Crystal, Symmetry, Functional, Volume [Å³ per atom], lab value
A-type Eu2O3, P-3m1, PBE, 14.7, Eu2O3 (Ia-3): volume 16.05 Å³/atom (diffraction)
hafnium titanium silicide HfTiSi₄, No. 13, PET-OMat-S (machine-learned potential), 15.2, -